B2 CsI by HSE06@PBE -> computed band gap E_g 4.94 eV [lab value: band gap = 6.2 eV]
TiPdSi (#129) by optB88-vdW -> computed band gap E_g 0.00 eV
NaN3 (R-3m), at 10 GPa by GW (G0W0@PBE) -> computed band gap E_g 7.14 eV
KYSe₂ (#166) by vdW-DF-C09 -> computed band gap E_g 1.86 eV
Al₃PAs₂ (#156), +2% (10-10) biaxial strain by GW (G0W0@PBE) -> computed band gap E_g 1.75 eV
CsCl-type IrGa, in the unit cell of IrAl by BLYP -> computed band gap E_g 0.00 eV
anatase-type ZrO₂ by r2SCAN -> computed band gap E_g 4.53 eV [lab value: ZrO2 (phase not stated): band gap = 5.8 eV (indirect)]
zinc-blende ZnSe, +1.5% (001) biaxial strain by PBE0@PBE -> computed band gap E_g 2.99 eV [lab value: unstrained ZnSe (F-43m): band gap = 2.58 eV (298 K)]
cubic BAs (F-43m), +0.75% biaxial strain in the (001) plane by HSE06 -> computed band gap E_g 1.74 eV [lab value: unstrained BAs (F-43m): band gap = 1.8 eV (approximate value)]
LuHgSn (#216) by r2SCAN -> computed band gap E_g 0.00 eV
Na₂HgO₂ (#139), -1.5% (001) biaxial strain by r2SCAN -> computed band gap E_g 1.97 eV
nitratine (NaNO3) (R-3c) by PBE -> computed band gap E_g 3.07 eV
SiO₂ (#141) by LDA (VWN) -> computed band gap E_g 6.17 eV [lab value: SiO2 (phase not stated): band gap = 9.0 eV (indirect)]
Al₂AsSb (#115), -0.75% (001) biaxial strain by PBEsol -> computed band gap E_g 0.64 eV
AlB₃P₄ (#215) by HSE06@PBE -> computed band gap E_g 1.63 eV
NaMgAs (P4/nmm), -1% biaxial strain in the (001) plane by GW (G0W0@PBE) -> computed band gap E_g 1.92 eV